{"compound": "tetragonal intermetallic CaMgZn₂In", "space_group": "I4̄m2, #119", "method": "DFT-HSE06", "volume [Å³/atom]": 23}
{"compound": "K2CdGeS4", "space_group": "I-4", "method": "DFT-HSE06", "volume [Å³/atom]": 28}
{"compound": "tetragonal intermetallic NbVPt₃Zn", "space_group": "I4/mmm, #139", "method": "DFT-PBEsol", "volume [Å³/atom]": 15}
{"compound": "cubic intermetallic ZrAuCu₄", "space_group": "F4̄3m, #216", "system": "(111) plane strained biaxially by -1.6%", "method": "DFT-HSE06", "volume [Å³/atom]": 14}
{"compound": "hexagonal intermetallic ZrZnCu", "space_group": "P6̄m2, #187", "method": "MACE-MPA-0 (machine-learned potential)", "volume [Å³/atom]": 16}
{"compound": "β-Ga₂Se₃", "space_group": "Cc, #9", "system": "(001) plane strained biaxially by +1.6%", "method": "DFT-HSE06", "volume [Å³/atom]": 26, "experiment": "unstrained Ga2Se3 (Cc): volume = 24.56 Å³/atom (diffraction)"}
{"compound": "hexagonal zirconium titanium oxide Zr₅TiO₆", "space_group": "P6̄, #174", "method": "MACE-MPA-0 (machine-learned potential)", "volume [Å³/atom]": 13}
{"compound": "orthorhombic intermetallic HfZrAu₂Al₂", "space_group": "Amm2, #38", "method": "r²SCAN+D3(BJ)", "volume [Å³/atom]": 18}
{"compound": "NiCuAg2", "space_group": "C2/m", "method": "PET-OMat-S (machine-learned potential)", "volume [Å³/atom]": 15}
{"compound": "CaSnO3", "space_group": "R-3", "method": "r²SCAN+D3(BJ)", "volume [Å³/atom]": 13, "experiment": "volume = 13.29 Å³/atom (diffraction)"}
{"compound": "tetradymite-type Sb2SeTe2", "space_group": "R-3m", "method": "PET-OMAD-S+D3(BJ) (machine-learned potential)", "volume [Å³/atom]": 28, "experiment": "volume = 30.32 Å³/atom (302 K, diffraction)"}
{"compound": "lime (CaO)", "system": "(111) plane strained biaxially by -0.8%", "method": "DFT-PBEsol", "volume [Å³/atom]": 13, "experiment": "unstrained CaO (Fm-3m): volume = 13.92 Å³/atom (298 K, diffraction)"}
{"compound": "Hf4CN3", "space_group": "Amm2", "method": "DFT-HSE06", "volume [Å³/atom]": 12}
{"compound": "MoPd4", "space_group": "R-3m", "system": "+0.75% biaxial strain in the (0001) plane", "method": "DFT-PBEsol", "volume [Å³/atom]": 15}
{"compound": "Heusler TiPd₂Sn", "space_group": "Fm3̄m, #225", "method": "DFT-PBEsol", "volume [Å³/atom]": 16}
{"compound": "ScHf3Zr2", "space_group": "P-62m", "method": "DFT-r2SCAN", "volume [Å³/atom]": 23}